Simulation summary

## triclinic AuLiI4 [P-1]
r2SCAN+rVV10 results
formation enthalpy: -0.49 eV/atom

## BaPtSn2As [I4mm]
PBE results
formation enthalpy: -0.70 eV/atom

## Na5NiO2S [P4/mmm]
r2SCAN results
formation enthalpy: -1.24 eV/atom

## tetragonal CrK2F4 [I4/mmm]
r2SCAN results
formation enthalpy: -2.88 eV/atom

## tetragonal ordered Rb0.5Na0.5InTe2 [P4/mcc]
r2SCAN+rVV10 results
formation enthalpy: -0.81 eV/atom

## monoclinic CoNiS4 [P21/c]
r2SCAN results
formation enthalpy: -0.44 eV/atom

## orthorhombic antimony sulfochloride [Pmc21]
r2SCAN+D4 results
formation enthalpy: -0.64 eV/atom

## K2TiP2 [Ibam]
HSEsol results
formation enthalpy: -0.74 eV/atom

## LiMoO2 [C2/m]
r2SCAN results
formation enthalpy: -2.08 eV/atom

## hexagonal CuSrGe [P63/mmc]
r2SCAN results
formation enthalpy: -0.46 eV/atom

## hexagonal barium tritelluride [P63/mmc]
PBE results
formation enthalpy: -0.70 eV/atom

## tetragonal Be2SeI2 [I-4m2]
vdW-DF-cx results
formation enthalpy: -0.64 eV/atom

## triclinic silicon diiodide [P-1]
r2SCAN+D4 results
formation enthalpy: -0.30 eV/atom

## NaMn2HS2 [I4mm]
r2SCAN results
formation enthalpy: -0.83 eV/atom

## trigonal Al8La3Sr [P3m1]
r2SCAN results
formation enthalpy: -0.45 eV/atom

## ScNiAl [Cmcm]
r2SCAN results
formation enthalpy: -0.63 eV/atom

## α-Ta3Ge
r2SCAN results
formation enthalpy: -0.31 eV/atom

## hexagonal Ag3BaRa2P3 [P-62m]
r2SCAN results
formation enthalpy: -0.79 eV/atom

## orthorhombic sodium iodate [Pnma]
r2SCAN results
formation enthalpy: -0.96 eV/atom
expt.: formation enthalpy = -481.8 kJ/mol (298.15 K, National Bureau of Standards evaluation of thermochemical measurements)

## hexagonal Ta2MgB6 [P6/mmm]
PBE results
formation enthalpy: -0.54 eV/atom

## Sc5N3S3 [Cm]
r2SCAN results
formation enthalpy: -2.04 eV/atom

## tetragonal PtThAsN [P4/nmm], no spin
r2SCAN results
formation enthalpy: -1.14 eV/atom

## monoclinic WBiSe3 [P21]
PBE results
formation enthalpy: -0.36 eV/atom

## CsPtTl [Pnma]
PBE results
formation enthalpy: -0.08 eV/atom